yttrium tantalate (YTaO4) (Cmc21) by PBEsol (remark: without LO-TO splitting) → highest phonon wavenumber at q = 0 (without LO–TO splitting) 887 1/cm [experimental value: YTaO4 (C2/c): highest zone-centre phonon = 825 cm⁻¹ (powder, Raman at room temperature)]